| Compound | Symmetry | Functional | Average volume per atom [Å³ per atom] | lab value |
|---|---|---|---|---|
| Cs2SnGeCl6 | Fm-3m | HSE06 | 32 | - |
| Si7B6O23 | Ima2 | HSE06 | 24 | - |
| Sr3Fe2O7 | I4/mmm | r²SCAN | 12 | Sr3Fe2O7 (P4/mmm): volume 12.60 Å³/atom (diffraction) |
| BaAl2O4 | Ama2 | r²SCAN | 15 | BaAl2O4 (P6322): volume 14.82 Å³/atom (diffraction) |
| NaAgS | P4/nmm | r²SCAN | 20 | - |
| Hf3ZrN4 | Pm-3m | r²SCAN | 12 | - |
| SmNi3Sn2 | P6/mmm | PBE | 18 | - |
| TaGeAs | I4mm | r²SCAN | 16 | - |
| InAl3Te6 | Cm | r²SCAN | 38 | - |
| rocksalt EuO | - | PBE | 16 | volume 17.01 Å³/atom (diffraction) |
| Gd3FeAl5 | P-3m1 | r²SCAN | 20 | - |
| Ag4Cl5F3 | Pm | r²SCAN | 21 | - |